Calculated properties

As measured, Cd0.75Hg0.25Te (alloy, F-43m) has an optical gap of 1.03 eV (film, electrodeposited, annealed at 300 C, optical absorption). GW (G0W0 from PBEsol) gives Cd3HgTe4 (P-4m2) a calculated widest gap near the Fermi level of 0.717 eV and a calculated gap between filled and empty levels of 0.717 eV. In experiments on undoped Sr2SnO4 (Cmce), the optical gap is 4.6 eV (roughly, at an unstated temperature, by optical absorption). HSE06 gives Mn at the Sn position in Sr2SnO4 (P4_2/ncm) (1 of 4 replaced) a calculated widest gap near the Fermi level of 3.020 eV, a calculated gap between filled and empty levels of 3.020 eV, a net spin moment of the cell of 3 μB and a largest spin moment on one atom of 2.760 μB. HSE06 gives RuPb3O6 (Cmc2_1) a calculated widest gap near the Fermi level of 1.590 eV, a calculated gap between filled and empty levels of 1.590 eV and a largest spin moment on one atom of 0.918 μB. HSE06 gives a neutral Mg vacancy (site 2 of 2) in Mg2Cd3ZnSe6 (Cm) (36-atom simulation cell) a calculated widest gap near the Fermi level of 1.827 eV, a calculated gap between filled and empty levels of 0.000 eV and a largest spin moment on one atom of 0.277 μB. When SrHfO3 (cubic perovskite, Pm-3m) is measured, the band gap is 6.1 eV. DSH gives SrHfO3 (Cmcm) a calculated widest gap near the Fermi level of 6.807 eV and a calculated gap between filled and empty levels of 6.807 eV. r²SCAN predicts that an isolated sheet of HfTiSnS6 has a calculated widest gap near the Fermi level of 0.845 eV and a calculated gap between filled and empty levels of 0.845 eV. r²SCAN gives C at the N position (site 3 of 7) in YSc5InN7 (Cm) (1 of 28 replaced) (remark: doubtful: the moment doesn't fit the electron count, so bands are partly filled on this k-mesh) a calculated widest gap near the Fermi level of 0.745 eV and a calculated gap between filled and empty levels of 0.000 eV. HSE06 gives Re at the Nb position in Sr2AlNbO6 (Fm-3m) (1 of 4 replaced) a calculated widest gap near the Fermi level of 1.428 eV, a calculated gap between filled and empty levels of 1.313 eV, a net spin moment of the cell of 2 μB and a largest spin moment on one atom of 1.601 μB. r²SCAN gives Pb at the Sn position (5-fold site) in Sr4Sn4O11 (Pm) (dopant: Pb, 25%) a calculated widest gap near the Fermi level of 0.891 eV and a calculated gap between filled and empty levels of 0.891 eV. r2SCAN+rVV10 gives a neutral O vacancy (next to 1 Mn and 1 Nb) in Ba3MnNb2O9 (P-3m1) (30-atom cell) a calculated widest gap near the Fermi level of 0.587 eV and a calculated gap between filled and empty levels of 0.000 eV. M06-SX gives WMo3Se8 (P-6m2) a calculated widest gap near the Fermi level of 1.506 eV and a calculated gap between filled and empty levels of 1.506 eV. HSE03 gives S at the O position (4-fold site) in K2Al2O3F2 (C2/m) (1 of 12 replaced) a calculated widest gap near the Fermi level of 4.941 eV and a calculated gap between filled and empty levels of 4.941 eV. r²SCAN predicts that Hg at the In position (site 4 of 5) in In7GaP6Sb2 (Cm) (1 of 14 replaced) has a calculated widest gap near the Fermi level of 0.466 eV and a calculated gap between filled and empty levels of 0.000 eV. DD-RSH-CAM predicts that Zn substituting for Au in Cs3Au2I (P4/mmm) (12.5% Zn) (remark: doubtful: a missing or small moment may come from starting with too little spin, or none) has a calculated widest gap near the Fermi level of 1.441 eV, a net spin moment of the cell of 0.000 μB and a largest spin moment on one atom of 0.000 μB. HSE06 predicts that a neutral Cu interstitial in BeCu2Cl4 (I-42m) (35-atom simulation cell) has a calculated widest gap near the Fermi level of 1.684 eV, a calculated gap between filled and empty levels of 1.078 eV, a net spin moment of the cell of 1 μB and a largest spin moment on one atom of 0.147 μB. HSE06 predicts that Mg2Cd4Zn2PTe7 (R3m) (middle pair) has a calculated widest gap near the Fermi level of 1.773 eV and a calculated gap between filled and empty levels of 0.000 eV. LDA predicts that a neutral As vacancy (site 2 of 2) in YScAs2O8 (I-4m2) (36-atom cell) has a calculated widest gap near the Fermi level of 1.738 eV and a calculated gap between filled and empty levels of 0.216 eV. In experiments on undoped RbAuI4O12 (C2), the band gap is 2.5 eV. DD-PBE0 predicts that a neutral I vacancy (site 2 of 2) in RbAuI4O12 (C2) (36-atom simulation cell) has a calculated widest gap near the Fermi level of 4.250 eV, a calculated gap between filled and empty levels of 4.250 eV and a net spin moment of the cell of 1 μB. r2SCAN+D3(BJ) predicts that a neutral Te-on-S antisite defect (site 5 of 7) in Mo4S7Te (Cm) (24-atom simulation cell) has a calculated widest gap near the Fermi level of 0.816 eV and a calculated gap between filled and empty levels of 0.816 eV. Experimentally, undoped ZnIn2Se4 (defect chalcopyrite, I-4) has a band gap of 1.82 eV (photoelectric). r2SCAN+rVV10 predicts that Ga at the Zn position in ZnIn2Se4 (I4_1/amd) (1 of 4 replaced) has a calculated widest gap near the Fermi level of 0.349 eV and a calculated gap between filled and empty levels of 0.000 eV. As measured, undoped Bi2Te3 (trigonal, R-3m) has a band gap of 0.13 eV. DD-r2SCANH predicts that Se at the Te position (6-fold site) in tellurobismuthite (Bi2Te3) (1 of 21 replaced) has a calculated widest gap near the Fermi level of 0.798 eV and a calculated gap between filled and empty levels of 0.798 eV. LDA gives a neutral S vacancy (site 4 of 5) in Pb4Cd3S5Te2 (P1) (28-atom simulation cell) a calculated widest gap near the Fermi level of 0.598 eV and a calculated gap between filled and empty levels of 0.598 eV. HISS gives Ge at the Ga position (site 1 of 2) in GaAlB2N4 (P3m1) (dopant: Ge, 25%) a calculated widest gap near the Fermi level of 1.148 eV, a calculated gap between filled and empty levels of 1.107 eV, a net spin moment of the cell of 1 μB and a largest spin moment on one atom of 0.211 μB. DD-r2SCANH gives H at the O position (site 2 of 3) in BaSrAl4O8 (Imm2) (dopant: H, 6.25%) a calculated widest gap near the Fermi level of 3.841 eV, a calculated gap between filled and empty levels of 3.299 eV, a net spin moment of the cell of 1 μB and a largest spin moment on one atom of 0.156 μB.